## hexagonal Al₅Co₂ (space group P6₃/mmc)
HSE06+D3 results
volume: 12.8 Å^3/atom
experiment: volume 13.67 Å³/atom (diffraction)

## LuNi2B2C (space group I4/mmm)
PBE0 results
volume: 10.4 Å^3/atom

## cubic yttrium oxide
BEEF-vdW results
longitudinal wave velocity v_l: 6.62 km/s
transverse sound velocity: 3.52 km/s
θ_D: 471 K
experiment: longitudinal speed of sound 6.88 km/s (at room temperature, by a pulse-echo method, on a polycrystal), transverse speed of sound 3.609 km/s (cubic, polycrystal, 298 K, resonance), Debye temperature 465 K (cubic, single crystal)

## YBCO (Ba2YCu3O7)
r2SCAN results
spin contribution to the Cu magnetic moment: 0.41 μ_B

## neighborite (sodium magnesium fluoride)
LDA results
polycrystalline shear modulus G: 47.2 GPa
polycrystalline elastic modulus E: 119 GPa
isotropic Poisson's ratio: 0.265
C11: 159 GPa
C12: 49.3 GPa
C13: 62.6 GPa
experiment: shear modulus 46.7 GPa (orthorhombic perovskite, single crystal, 298 K, isotropic average)

## chalcopyrite silver gallium selenide (space group I4̄2d)
revPBE+D3 results
volume: 24.3 Å^3/atom
experiment: volume 24.26 Å³/atom (diffraction)

## monoclinic AlBr₃ (aluminum bromide) (space group P2₁/c)
r2SCAN results
a-axis lattice constant: 7.587 Å
cell parameter along the b axis: 7.208 Å
c-axis lattice parameter: 10.452 Å

## half-Heusler ErPdSb
HSE06+D3 results
a-axis lattice constant: 6.404 Å
experiment: a = 6.472 Å (single crystal, single-crystal X-ray diffraction)

## hexagonal Mn₂Ti (space group P6₃/mmc)
rev-vdW-DF2 results
formation energy from the elements: -0.32 eV/atom
experiment: formation enthalpy -87 kJ/mol (give or take 0.023, at 298 K, by drop calorimetry)

## trigonal Te (space group P3121)
HSE06, corrected for spin-orbit coupling results
calculated band-gap energy: 0.80 eV
experiment: band gap 0.33 eV (hexagonal)

## hexagonal Co₃V (space group P6₃/mmc)
rev-vdW-DF2 results
a-axis lattice constant: 4.943 Å
c-axis lattice parameter: 12.046 Å
experiment: a = 5.032, c = 12.27 Å (diffraction)

## smithsonite (zinc carbonate)
HSE06+D3 results
volume: 9.3 Å^3/atom
experiment: volume 9.39 Å³/atom (diffraction)